DFT results

compound & symmetry & method & volume [Å³ per atom] & lab value \\
\hline
PtAg2I6 & #162 & r2SCAN+rVV10 & 34.5 & - \\
PdYBaSe3 & #11 & r2SCAN+rVV10 & 27.2 & - \\
Cu2BiF8 & #23 & r2SCAN+U & 13.1 & - \\
Sc4V2Zn3C3 & C2/c & r2SCAN meta-GGA & 14.8 & - \\
C2H16N2Na4O16P4Zn & P-1 & r2SCAN+rVV10 & 9.1 & volume 9.41 Å³/atom (diffraction) \\
C13H11Br2NO3S2 & P-1 & r2SCAN+rVV10 & 11.8 & - \\
YNbRh2Sb2 & Pmn21 & r2SCAN meta-GGA & 21.2 & - \\
Ni4Ti2HfSb4 & #121 & r2SCAN meta-GGA & 18.8 & - \\
W4BaO12 & #229 & r2SCAN+U & 13.6 & - \\
VTi5Sb2 & #115 & r2SCAN meta-GGA & 17.3 & - \\
CaYAgZn & P4mm & r2SCAN meta-GGA & 24.0 & - \\
Au3IrSr6 & #14 & r2SCAN meta-GGA & 34.4 & - \\